DFT results

ordered AlP0.8As0.2 [I-4], uniaxial strain ε = -2.4% along [001]
functional: GGA-PBEsol
atomic volume: 20.8 Å³ per atom

titanium monosilicide [Cmmm]
functional: WC
atomic volume: 14.3 Å³ per atom

graphite (carbon) [P6_3/mmc]
functional: r2SCAN+rVV10
atomic volume: 8.7 Å³ per atom
lab value: volume 8.82 Å³/atom (diffraction)

hafnium niobium oxide (HfNb3O8) [Immm], at 3 GPa
functional: SevenNet-l3i5 (machine-learned potential)
atomic volume: 12.3 Å³ per atom

Mg5Cd3S8 [P-42m]
functional: PET-MAD-S 1.6 (machine-learned potential)
atomic volume: 23.6 Å³ per atom

lead zirconium hafnium oxide (Pb2ZrHfO6) [R3m]
functional: r²SCAN
atomic volume: 14.5 Å³ per atom

lanthanum yttrium aluminum oxide (LaYAl2O6) [R32], uniaxial strain ε = -0.8% along [0001]
functional: MACE-MPA-0+D3(BJ) (machine-learned potential)
atomic volume: 10.5 Å³ per atom

ordered MgS0.5Se0.5 [P3m1]
functional: PBE+D3(BJ)
atomic volume: 24.0 Å³ per atom

Zr2CH [R-3m]
functional: rVV10
atomic volume: 13.0 Å³ per atom

intermetallic RuAg [P4/mmm]
functional: GGA-PBE
atomic volume: 15.8 Å³ per atom

intermetallic Mg3Hf3Tl2 [Amm2]
functional: MACE-MPA-0 (machine-learned potential)
atomic volume: 22.2 Å³ per atom

ordered MoSe1.5Te0.5 [P3m1], uniaxial strain ε = -1.5% along [0001]
functional: PBE+D3(BJ)
atomic volume: 20.5 Å³ per atom

intermetallic WAl5 [P6_322]
functional: r²SCAN
atomic volume: 15.1 Å³ per atom

Ba3PbMn4O12 [P-3m1]
functional: GGA-PBE
remark: not the ground state
atomic volume: 13.0 Å³ per atom

lead cadmium sulfide (PbCdS2) [P3m1]
functional: PET-OMAD-S (machine-learned potential)
atomic volume: 29.2 Å³ per atom

ordered W0.5Mo0.5Co3 [P-6m2], at 5 GPa
functional: r²SCAN
remark: doubtful
atomic volume: 11.1 Å³ per atom

Li2Ca [Fd-3m]
functional: r²SCAN
atomic volume: 28.6 Å³ per atom
lab value: volume 28.94 Å³/atom (diffraction)

KIn2CAs [P4mm]
functional: GGA-PBE
atomic volume: 27.2 Å³ per atom

intermetallic Sr3Ca3Au2Hg2 [Amm2]
functional: PET-OMAD-S (machine-learned potential)
atomic volume: 30.3 Å³ per atom

CrGa4 [Immm]
functional: MACE-MPA-0 (machine-learned potential)
remark: not the ground state
atomic volume: 18.1 Å³ per atom

VNb2TaO8 [P2/m], +2% uniaxial strain along [100]
functional: MACE-MPA-0 (machine-learned potential)
atomic volume: 12.2 Å³ per atom

tin ditelluride [Pa-3]
functional: MACE-MPA-0 (machine-learned potential)
atomic volume: 36.9 Å³ per atom

TiSnSi2O8 [Immm]
functional: GGA-PBE
atomic volume: 9.8 Å³ per atom

hafnium zirconium titanium oxide (HfZrTi2O8) [P-4m2]
functional: SevenNet-0 (machine-learned potential)
atomic volume: 10.8 Å³ per atom